Computed values

Q: What does LDA give for full-Heusler MnRu2Sb?
A: The average volume per atom is 14.3 Å^3/atom.

Task: estimate the MACE-MPA-0 (machine-learned potential) result for Al3 Ca2 Rh1 in R-3m.
Answer: average volume per atom 19.9 Å^3/atom

Task: estimate the HSE12s result for P4 Sn1 Tl2 Zn1 in I-42m.
Answer: average volume per atom 24.8 Å^3/atom

Q: What does PBEsol give for Au1 Ru2 Y3 in P4/mmm (-1.5% uniaxial strain along [100])?
A: The average volume per atom is 19.9 Å^3/atom.

Task: estimate the MACE-MPA-0+D3(BJ) (machine-learned potential) result for CdHgZn5Se7 in R3m.
Answer: average volume per atom 24.5 Å^3/atom

Task: estimate the optB86b-vdW result for Ba2CuO2F in R-3m.
Answer: average volume per atom 21.4 Å^3/atom

Task: estimate the r2SCAN result for Al1 H5 Na2 in P4/mmm.
Answer: average volume per atom 11.9 Å^3/atom

Measurements on Ir1 Nb1 (P4/mmm) find a volume of 15.68 Å³/atom (diffraction).
Task: estimate the SevenNet-l3i5 (machine-learned potential) result for Ir1 Nb1 in P4/mmm.
Answer: average volume per atom 16.2 Å^3/atom

Q: What does PET-OMAD-S (machine-learned potential) give for Au1 Mo1 Ru1 in I4mm?
A: The average volume per atom is 15.4 Å^3/atom.

Q: What does PBEsol give for C1 N2 Zr3 in P-3m1?
A: The average volume per atom is 12.1 Å^3/atom.

Q: What does HISS give for Pb2 S1 Se2 Sn1 in P-3m1 (-1% biaxial strain in the (10-10) plane)?
A: The average volume per atom is 27.2 Å^3/atom.

In the lab, ZrSi (Cmcm) shows a volume of 17.49 Å³/atom (diffraction).
Task: estimate the HISS result for β-ZrSi in Cmcm.
Answer: average volume per atom 17.3 Å^3/atom

As measured, S2 Ta1 (Fmm2) has a volume of 35.06 Å³/atom (diffraction).
Q: What does r²SCAN+D3(BJ) give for S2 Ta1 in Cm?
A: The average volume per atom is 19.4 Å^3/atom.

Task: estimate the HISS result for BeZnGe2As4 in I-4.
Answer: average volume per atom 20.9 Å^3/atom

Q: What does r²SCAN+SOC give for Sr7CaAs4 in R3m?
A: The average volume per atom is 44.1 Å^3/atom.

Task: estimate the HSE06 result for Cr1 Ni8 Re1 in P4/m.
Answer: average volume per atom 10.8 Å^3/atom

Measurements on Ga1 N1 (P63mc) find a volume of 11.52 Å³/atom (diffraction).
Q: What does GFN1-xTB (tight binding) give for Ga1 N1 in P63/mmc?
A: The average volume per atom is 11.3 Å^3/atom.

Task: estimate the PBEsol result for Br3 Ca1 Cl3 Mg1 Tl2 in P1 (remark: doubtful: the cells may differ in a second way, such as a distortion that only some of them made, so their differences needn't come from the stated change).
Answer: average volume per atom 28.2 Å^3/atom

Task: estimate the PBEsol result for Hf1 Mg5 in P2/m.
Answer: average volume per atom 21.7 Å^3/atom

Q: What does GAM give for Ru6 Ta1 W1 in P-6m2?
A: The average volume per atom is 14.5 Å^3/atom.

Task: estimate the r2SCAN result for Ca4LaYSe6 in C2/m.
Answer: average volume per atom 26.0 Å^3/atom

Task: estimate the PBEsol result for C1 Hf2 Rh6 in Fm-3m.
Answer: average volume per atom 13.9 Å^3/atom

Task: estimate the r2SCAN result for Ca1 O3 S1 Sr3 in Amm2.
Answer: average volume per atom 18.7 Å^3/atom

Q: What does PET-OMat-S+D3(BJ) (machine-learned potential) give for LiSr2CuO4 in P4/mmm?
A: The average volume per atom is 13.1 Å^3/atom.